DFT results

At the PET-OMat (a learned potential that was trained on PBE), at its own relaxed structure and not DFT's level, HoIr (No. 221) shows a formation energy of -0.9 eV/atom. In the lab, it shows a formation enthalpy of -0.836 eV/atom (298 K, high temperature calorimetry). At the HSE06+D3 level, wolframite-type NiWO4 (remark: D3 may have made this false; in its own antiferromagnetic order) shows a magnetic moment of 0.0 μB/atom. According to RPBE, LiV3O8 (No. 11) has a volume of 13 Å³/atom. When LiV3O8 (P21/m) is measured, the volume is 11.48 Å³/atom (diffraction). According to PBE, Li2ZnSnSe4 (Pc) has a lattice constant a of 6.796 Å, a lattice constant b of 7.139 Å, a lattice constant c of 10.830 Å and a cell angle β of 128.82 degrees. Experimentally, Li2ZnSnSe4 (Pc) has a = 6.685, b = 7.03 Å (single crystal, 296 K, single-crystal X-ray diffraction, on the paper's own axes). At the revPBE level, marcasite-type RuAs2 (Pnnm) shows a volume of 17 Å³/atom. As measured, it has a volume of 16.61 Å³/atom (diffraction). According to revPBE+D3, AlB2-type TiB2 has an elastic constant C33 of 489 GPa, an elastic constant C44 of 302 GPa and an elastic constant C66 of 322 GPa. Experimentally, it has a C33 of 440 GPa (hexagonal, single crystal, 298 K), a C44 of 250 GPa (hexagonal, single crystal, 298 K) and a C66 of 299 GPa (single crystal, 300 K, rectangular parallelepiped resonance). According to MACE-MPA-0 (a learned potential that was trained on PBE), at its own relaxed structure and not DFT's, full-Heusler Ru2HfSn has a volume of 16 Å³/atom. At the PBE0 level, NaCl-type LiBr shows a static dielectric constant of 17. Measurements on it find a static permittivity of 13.2 (NaCl type, infrared reflectivity oscillator fit).